First-principles data

Boltzmann equation in r²SCAN+rVV10 predicts that RaB2S4 (#15) (temperature: 300) has a mean κ_lat at T = 300 K obtained by solving the phonon Boltzmann equation with r2SCAN force constants of 5.82 W/(m·K).
Boltzmann equation in r²SCAN+rVV10 gives ZrIBr (#164) (temperature: 300) a mean κ_lat at T = 300 K obtained by solving the phonon Boltzmann equation with r2SCAN force constants of 10.52 W/(m·K).
Boltzmann equation in r²SCAN predicts that Ba2SrTeO6 (#12) (temperature: 300) has a mean κ_lat at T = 300 K obtained by solving the phonon Boltzmann equation with r2SCAN force constants of 1.01 W/(m·K), a worst-direction phonon thermal conductivity kph at 300 K (Boltzmann transport, r2SCAN) of 0.96 W/(m·K), a lattice thermal conductivity anisotropy ratio κ_max/κ_min at 300 K (BTE, r2SCAN) of 1.07, a mean fractional phonon linewidth ⟨Γ/ω⟩ at T = 300 K from r²SCAN of 6.9 % and a proportion of the phonon thermal conductivity due to interband tunnelling at 300 K in r2SCAN of 30 %.
Boltzmann equation in r²SCAN+rVV10 predicts that thorium nitride chloride (#129) (temperature: 300) has a mean κ_lat at T = 300 K obtained by solving the phonon Boltzmann equation with r2SCAN force constants of 9.31 W/(m·K).
Boltzmann equation in r²SCAN gives ScAl3O3N2 (P63mc) (temperature: 300, grain: 20) a mean κ_lat at T = 300 K obtained by solving the phonon Boltzmann equation with r2SCAN force constants of 25.28 W/(m·K), a worst-direction phonon thermal conductivity kph at 300 K (Boltzmann transport, r2SCAN) of 19.29 W/(m·K), a lattice thermal conductivity anisotropy ratio κ_max/κ_min at 300 K (BTE, r2SCAN) of 1.47, an average phonon linewidth-to-frequency ratio at 300 K from the Boltzmann transport equation with r2SCAN of 1.5 %, a fractional contribution of intermode tunnelling to κph at T = 300 K from the phonon Boltzmann equation in r2SCAN of 2 % and a lattice thermal conductivity κL at 300 K with 20 nm grains (r2SCAN) of 8.5 W/(m·K).
Boltzmann equation in r²SCAN predicts that BaZnAsF (P4/nmm) has a mean κ_lat at T = 300 K obtained by solving the phonon Boltzmann equation with r2SCAN force constants of 4.12 W/(m·K).
Boltzmann equation in r²SCAN+rVV10 predicts that PtZrSe4 (P-3m1) (temperature: 300) has a mean κ_lat at T = 300 K obtained by solving the phonon Boltzmann equation with r2SCAN force constants of 22.50 W/(m·K), a worst-direction phonon thermal conductivity kph at 300 K (Boltzmann transport, r2SCAN) of 1.02 W/(m·K) and a fractional contribution of intermode tunnelling to κph at T = 300 K from the phonon Boltzmann equation in r2SCAN of 1 %.
Boltzmann equation in r²SCAN predicts that CoRh(BO3)2 (#148) (temperature: 300, grain: 20) has a mean κ_lat at T = 300 K obtained by solving the phonon Boltzmann equation with r2SCAN force constants of 59.87 W/(m·K), a worst-direction phonon thermal conductivity kph at 300 K (Boltzmann transport, r2SCAN) of 50.74 W/(m·K), a lattice thermal conductivity anisotropy ratio κ_max/κ_min at 300 K (BTE, r2SCAN) of 1.27, an average phonon linewidth-to-frequency ratio at 300 K from the Boltzmann transport equation with r2SCAN of 0.5 %, a fractional contribution of intermode tunnelling to κph at T = 300 K from the phonon Boltzmann equation in r2SCAN of 0.0 % and a lattice thermal conductivity κL at 300 K with 20 nm grains (r2SCAN) of 11.6 W/(m·K).
Boltzmann equation in r²SCAN gives delafossite CuRhO2 (#166) (temperature: 300) a mean κ_lat at T = 300 K obtained by solving the phonon Boltzmann equation with r2SCAN force constants of 78.78 W/(m·K), a lowest directional κL at 300 K (r2SCAN) of 77.50 W/(m·K), a lattice thermal conductivity anisotropy ratio κ_max/κ_min at 300 K (BTE, r2SCAN) of 1.02, an average phonon linewidth-to-frequency ratio at 300 K from the Boltzmann transport equation with r2SCAN of 0.5 % and a fractional contribution of intermode tunnelling to κph at T = 300 K from the phonon Boltzmann equation in r2SCAN of 0.0 %.
Boltzmann equation in r²SCAN gives KMgSb (#129) (temperature: 300, grain: 50) a mean κ_lat at T = 300 K obtained by solving the phonon Boltzmann equation with r2SCAN force constants of 3.79 W/(m·K), a worst-direction phonon thermal conductivity kph at 300 K (Boltzmann transport, r2SCAN) of 1.57 W/(m·K), a lattice thermal conductivity anisotropy ratio κ_max/κ_min at 300 K (BTE, r2SCAN) of 3.13, an average phonon linewidth-to-frequency ratio at 300 K from the Boltzmann transport equation with r2SCAN of 1.4 %, a fractional contribution of intermode tunnelling to κph at T = 300 K from the phonon Boltzmann equation in r2SCAN of 2 % and a lattice thermal conductivity κL at 300 K with 50 nm grains (r2SCAN) of 2.3 W/(m·K).
Boltzmann equation in r²SCAN predicts that CaMg2Sb2 (P-3m1) (temperature: 300, grain: 50) has a mean κ_lat at T = 300 K obtained by solving the phonon Boltzmann equation with r2SCAN force constants of 5.30 W/(m·K), a worst-direction phonon thermal conductivity kph at 300 K (Boltzmann transport, r2SCAN) of 4.80 W/(m·K), a lattice thermal conductivity anisotropy ratio κ_max/κ_min at 300 K (BTE, r2SCAN) of 1.16, an average phonon linewidth-to-frequency ratio at 300 K from the Boltzmann transport equation with r2SCAN of 1.4 %, a fractional contribution of intermode tunnelling to κph at T = 300 K from the phonon Boltzmann equation in r2SCAN of 1 % and a lattice thermal conductivity κL at 300 K with 50 nm grains (r2SCAN) of 2.7 W/(m·K). In experiments on CaMg2Sb2 (P-3m1), the thermal conductivity is 4.55 W/(m K) (polycrystal, 295 K, laser flash).
Boltzmann equation in r²SCAN predicts that ZrCuSiAs-type LaZnAsO (temperature: 300, grain: 20) has a mean κ_lat at T = 300 K obtained by solving the phonon Boltzmann equation with r2SCAN force constants of 6.14 W/(m·K), a worst-direction phonon thermal conductivity kph at 300 K (Boltzmann transport, r2SCAN) of 3.16 W/(m·K), a lattice thermal conductivity anisotropy ratio κ_max/κ_min at 300 K (BTE, r2SCAN) of 2.41, an average phonon linewidth-to-frequency ratio at 300 K from the Boltzmann transport equation with r2SCAN of 2.0 %, a fractional contribution of intermode tunnelling to κph at T = 300 K from the phonon Boltzmann equation in r2SCAN of 2 % and a lattice thermal conductivity κL at 300 K with 20 nm grains (r2SCAN) of 2.9 W/(m·K).
Boltzmann equation in r²SCAN gives NaIrS2 (#166) (temperature: 300) a mean κ_lat at T = 300 K obtained by solving the phonon Boltzmann equation with r2SCAN force constants of 11.65 W/(m·K), a lowest directional κL at 300 K (r2SCAN) of 2.16 W/(m·K), a maximum-to-minimum directional phonon thermal conductivity ratio at 300 K from the r²SCAN functional of 7.6, a mean fractional phonon linewidth ⟨Γ/ω⟩ at T = 300 K from r²SCAN of 2.0 % and a fractional contribution of intermode tunnelling to κph at T = 300 K from the phonon Boltzmann equation in r2SCAN of 1 %.
Boltzmann equation in r²SCAN predicts that gamma′-vanadium pentoxide (temperature: 300) has a mean κ_lat at T = 300 K obtained by solving the phonon Boltzmann equation with r2SCAN force constants of 2.44 W/(m·K), a lowest directional κL at 300 K (r2SCAN) of 1.00 W/(m·K), a maximum-to-minimum directional phonon thermal conductivity ratio at 300 K from the r²SCAN functional of 3.3, a mean fractional phonon linewidth ⟨Γ/ω⟩ at T = 300 K from r²SCAN of 5.2 % and a fractional contribution of intermode tunnelling to κph at T = 300 K from the phonon Boltzmann equation in r2SCAN of 32 %. In the lab, V2O5 (Pmmn) shows a thermal conductivity of 4.4 W/(m K) (298 K).
Boltzmann equation in r²SCAN+rVV10 gives orthorhombic antiperovskite Ba3SiO (temperature: 300) a mean κ_lat at T = 300 K obtained by solving the phonon Boltzmann equation with r2SCAN force constants of 1.47 W/(m·K), a worst-direction phonon thermal conductivity kph at 300 K (Boltzmann transport, r2SCAN) of 1.42 W/(m·K) and a lattice thermal conductivity anisotropy ratio κ_max/κ_min at 300 K (BTE, r2SCAN) of 1.07. In the lab, Ba3SiO (Pnma) shows a thermal conductivity of 1 W/(m K) (polycrystal, 87% dense, 300 K, less the electrons' part, laser flash).
Boltzmann equation in r²SCAN gives PtGeO4 (#43) (temperature: 300, grain: 20) a mean κ_lat at T = 300 K obtained by solving the phonon Boltzmann equation with r2SCAN force constants of 23.25 W/(m·K), a worst-direction phonon thermal conductivity kph at 300 K (Boltzmann transport, r2SCAN) of 18.55 W/(m·K), a lattice thermal conductivity anisotropy ratio κ_max/κ_min at 300 K (BTE, r2SCAN) of 1.71, an average phonon linewidth-to-frequency ratio at 300 K from the Boltzmann transport equation with r2SCAN of 0.8 %, a fractional contribution of intermode tunnelling to κph at T = 300 K from the phonon Boltzmann equation in r2SCAN of 2 % and a lattice thermal conductivity κL at 300 K with 20 nm grains (r2SCAN) of 7.6 W/(m·K).
Boltzmann equation in r²SCAN+rVV10 gives CaMg2As2 (#164) (temperature: 300, grain: 50) a mean κ_lat at T = 300 K obtained by solving the phonon Boltzmann equation with r2SCAN force constants of 7.42 W/(m·K), a worst-direction phonon thermal conductivity kph at 300 K (Boltzmann transport, r2SCAN) of 6.48 W/(m·K), a lattice thermal conductivity anisotropy ratio κ_max/κ_min at 300 K (BTE, r2SCAN) of 1.22, an average phonon linewidth-to-frequency ratio at 300 K from the Boltzmann transport equation with r2SCAN of 1.0 %, a fractional contribution of intermode tunnelling to κph at T = 300 K from the phonon Boltzmann equation in r2SCAN of 1 % and a κL (r2SCAN+vdW, 300 K, grain size 50 nm) of 4.2 W/(m·K).
Boltzmann equation in r²SCAN gives ordered K0.5Na0.5BeSb (#187) (temperature: 300, grain: 50) a mean κ_lat at T = 300 K obtained by solving the phonon Boltzmann equation with r2SCAN force constants of 5.54 W/(m·K), a worst-direction phonon thermal conductivity kph at 300 K (Boltzmann transport, r2SCAN) of 1.05 W/(m·K), a lattice thermal conductivity anisotropy ratio κ_max/κ_min at 300 K (BTE, r2SCAN) of 7.38, an average phonon linewidth-to-frequency ratio at 300 K from the Boltzmann transport equation with r2SCAN of 2.2 %, a fractional contribution of intermode tunnelling to κph at T = 300 K from the phonon Boltzmann equation in r2SCAN of 1 % and a lattice thermal conductivity κL at 300 K with 50 nm grains (r2SCAN) of 3.2 W/(m·K).
Boltzmann equation in r²SCAN gives Mg2VN3 (#33) (temperature: 300, grain: 20) a mean κ_lat at T = 300 K obtained by solving the phonon Boltzmann equation with r2SCAN force constants of 36.14 W/(m·K), a worst-direction phonon thermal conductivity kph at 300 K (Boltzmann transport, r2SCAN) of 34.33 W/(m·K), a lattice thermal conductivity anisotropy ratio κ_max/κ_min at 300 K (BTE, r2SCAN) of 1.08, an average phonon linewidth-to-frequency ratio at 300 K from the Boltzmann transport equation with r2SCAN of 0.6 %, a fractional contribution of intermode tunnelling to κph at T = 300 K from the phonon Boltzmann equation in r2SCAN of 1 % and a lattice thermal conductivity κL at 300 K with 20 nm grains (r2SCAN) of 8.7 W/(m·K).
Boltzmann equation in r²SCAN gives Na2BaSnS4 (#122) (temperature: 300) a mean κ_lat at T = 300 K obtained by solving the phonon Boltzmann equation with r2SCAN force constants of 0.90 W/(m·K).
Boltzmann equation in r²SCAN+rVV10 predicts that SmSI (#166) has a mean κ_lat at T = 300 K obtained by solving the phonon Boltzmann equation with r2SCAN force constants of 2.20 W/(m·K), a worst-direction phonon thermal conductivity kph at 300 K (Boltzmann transport, r2SCAN) of 0.73 W/(m·K), a fractional contribution of intermode tunnelling to κph at T = 300 K from the phonon Boltzmann equation in r2SCAN of 3 %, a mean phonon Γ/ω (r2SCAN+vdW, 300 K) of 1.7 % and a r2SCAN+rVV10 anisotropy ratio (max/min) of the lattice thermal conductivity at 300 K of 4.0.
Boltzmann equation in r²SCAN predicts that CsNbWN4 (#173) (temperature: 300) has a mean κ_lat at T = 300 K obtained by solving the phonon Boltzmann equation with r2SCAN force constants of 1.55 W/(m·K).
Boltzmann equation in r²SCAN+rVV10 predicts that Cs2Pd3Se4 (#69) (temperature: 300) has a mean κ_lat at T = 300 K obtained by solving the phonon Boltzmann equation with r2SCAN force constants of 1.92 W/(m·K), a worst-direction phonon thermal conductivity kph at 300 K (Boltzmann transport, r2SCAN) of 0.52 W/(m·K), a lattice thermal conductivity anisotropy ratio κ_max/κ_min at 300 K (BTE, r2SCAN) of 5.10 and a mean phonon Γ/ω (r2SCAN+vdW, 300 K) of 1.2 %.
Boltzmann equation in r²SCAN+rVV10 gives ThP2S6 (#84) a mean κ_lat at T = 300 K obtained by solving the phonon Boltzmann equation with r2SCAN force constants of 1.86 W/(m·K), a worst-direction phonon thermal conductivity kph at 300 K (Boltzmann transport, r2SCAN) of 1.72 W/(m·K) and a lattice thermal conductivity anisotropy ratio κ_max/κ_min at 300 K (BTE, r2SCAN) of 1.25.